With MACE-MPA-0 (machine-learned potential), we obtain for In3GaP2Bi2 (space group Amm2) a Voigt–Reuss–Hill shear modulus of 12.50 GPa, a Hill-averaged Young's modulus of 34.30 GPa, a Poisson's ratio (Hill) of 0.372, a speed of sound (longitudinal, polycrystalline) of 3.210 km/s, a transverse wave speed c_T in a polycrystalline solid of 1.450 km/s and a Debye temperature (elastic) of 154.6 K. Calculations on WRu3CoSi5 (space group P4mm) (-2.4% biaxial strain in the (001) plane) with HSE12s yield a density of states within about 0.2 eV of the Fermi energy of 0.351 states/eV per atom, an E_strain of 25.46 meV per atom and a half-trace of the in-plane stress tensor (compression negative) of -14.08 GPa. With r2SCAN+D3(BJ), we obtain for PdO2F2 (space group P-1) a maximum distance from O to its first-shell neighbors of 1.293 angstrom. Calculations on TaNbWMo (space group P4mm) with LAK yield a density of states within about 0.4 eV of the Fermi energy of 0.741 states/eV per atom. Calculations on Hg₂Zn₅S₇ (space group #119) (-3% biaxial strain in the (001) plane) with PET-MAD-S 1.6+D3(BJ) (machine-learned potential) yield a cell volume per atom of 20.4 Å^3/atom. With r2SCAN+D3(BJ), we obtain for Sc₂H₂ClBr₃ (space group #156) a cell volume per atom of 18.6 Å^3/atom. Calculations on BaMgPH (space group P4/nmm) with PBEsol yield a frequency of the lowest Γ-point optical mode (negative values denote imaginary frequencies) of 80.94 1/cm, a mean electronic dielectric constant ε_∞ of 7.092 and a zero-frequency electronic refractive index (directional average) of 2.663. With r2SCAN, we obtain for HfRh₅ (space group #65) (+1% biaxial strain in the (001) plane) a cell volume per atom of 14.8 Å^3/atom. Calculations on La₂FeO₄ (space group #69) with r2SCAN yield a magnetic moment of 0.52 μB/atom. Calculations on γ-InSe (-2% uniaxial strain along [1-100]) with rev-vdW-DF2 (remark: doubtful: the gap is so narrow that the bands may be inverted) yield a harmonic mean of the directional hole effective masses of 0.089 m₀. Experimentally, unstrained InSe (gamma-rhombohedral, R3m) has a hole mass of 0.17 m_e (along c, quoted measured value from earlier work). With SCAN, we obtain for K2Li2HfS4 (space group C2/m) a cell volume per atom of 21.1 Å^3/atom. Calculations on Nb₂FeCoNi₂GaAl (space group #25) with PBEsol yield a density of states within about 0.2 eV of the Fermi energy of 0.923 states/eV per atom, a spin polarization near the Fermi level of 5.80 % and a maximum local spin moment of 1.175 μ_B. Calculations on Nb₂SSeTe₂ (space group #156) (P3m1 order with 10% unlike pairs) with PET-OMAD-S (machine-learned potential) (remark: doubtful: it includes the strain energy of another functional's geometry) yield an energy per atom referenced to the P3m1-ordered phase with 0% unlike pairs of 1.340 meV per atom. With PBEsol, we obtain for PdAgZnAl (space group #215) a speed of sound (longitudinal, polycrystalline) of 4.733 km/s, a transverse wave speed c_T in a polycrystalline solid of 2.216 km/s and a Debye temperature (elastic) of 303.4 K. With PBEsol, we obtain for Mo4CuGeC2 (space group P-6m2) a bulk modulus of 224 GPa. Calculations on Pt₃CuSi₆ (space group #166) with MACE-MPA-0 (machine-learned potential) yield an enthalpy of formation of -0.35 eV per atom. With PBEsol0, we obtain for TlZnCdBO₃Cl₂ (space group #146) (at 0.5 GPa) a theoretical band gap of 5.15 eV. With WC, we obtain for NiTi austenite a density of states within about 0.2 eV of the Fermi energy of 1.375 states/eV per atom and a Fermi-surface average of v_F of 3.448 10⁵ m/s. With HSE12s+SOC, we obtain for Sc₆AsP₂Sb₃ (space group #12) (-1.5% biaxial strain in the (010) plane) a density of states within about 0.4 eV of the Fermi energy of 0.147 states/eV per atom. Calculations on FeSeO (space group #14) (at 20 GPa) with HSE06 yield a cell volume per atom of 10.9 Å^3/atom. Calculations on NpOSe (space group #129) with PBEsol+SOC (remark: doubtful) yield a density of states within about 0.2 eV of the Fermi energy of 1.490 states/eV per atom. With PBEsol, we obtain for Ga₆AlInAs₇Sb (space group #8) (remark: doubtful: the gap is so narrow that the bands may be inverted) a harmonic mean of the directional hole effective masses of 0.064 m₀. Calculations on Y₂MnPd₄As₃ (space group #115) with PBEsol yield an enthalpy of formation of -0.77 eV per atom. With PBEsol, we obtain for CrPS₂ (space group #12) (remark: doubtful: it relaxed to a cell whose proportions differ from the given one's by over 8%) a speed of sound (longitudinal, polycrystalline) of 5.501 km/s, a transverse wave speed c_T in a polycrystalline solid of 2.764 km/s and a Debye temperature (elastic) of 356.8 K.